[PBEsol] tetragonal W5Mo4 (100) (I4/mmm), 14.1 Å film: vacuum work function = 4.16 eV
[PET-MAD-S 1.6 (machine-learned potential)] orthorhombic Al2B3As3Sb2 (010) (Imm2), 3.7 Å film (remark: doubtful: the cells may differ in a second way, such as a distortion that only some of them made, so their differences needn't come from the stated change): surface energy = 0.57 J/m^2
[PET-OMAD-S (machine-learned potential)] hexagonal SrAu2Ga (P6_3/mmc): VRH shear modulus G = 22.23 GPa, Hill-averaged Young's modulus = 58.87 GPa, single-crystal elastic constant C11 = 111.1 GPa, single-crystal elastic constant C12 = 63.98 GPa, single-crystal elastic constant C13 = 35.30 GPa, single-crystal elastic constant C33 = 57.09 GPa
[HSE06] Rb2PbO3 (Pnma), In substituting for Pb, 1 in 4 (remark: doubtful): calculated maximum gap around the Fermi energy = 1.422 eV
[HSE06] kagome-staircase nickel orthovanadate, gallium-for-vanadium substitution, 1 in 4: calculated maximum gap around the Fermi energy = 0.966 eV, calculated electronic gap between occupied and empty levels = 0.741 eV, cell spin magnetic moment = 10 Bohr magnetons, largest local spin magnetic moment μ_spin = 1.691 Bohr magnetons [observed: undoped Ni3V2O8 (Kagome staircase, commensurate antiferromagnetic state, Cmce): band gap 2.35 eV (single crystal, 1.6 K, optical absorption)]
[HSE06] trigonal Cd3S2Te (P3m1): unit-cell parameter a = 4.314 Å, c-axis length = 10.62 Å, density = 5.131 g/cm^3, nearest-neighbor distance averaged over all atoms = 2.590 Å, shortest interatomic distance = 2.535 Å
[AM05] rhombohedral Hf2NbMoC4 (11-20) (R3m), 6.4 Å film (remark: doubtful: it includes the strain energy of another functional's geometry): surface energy = 3.32 J/m^2
[HSEsol] monoclinic BaScAuTe3 (110) (P2_1/m), 11.5 Å film: calculated band gap = 1.59 eV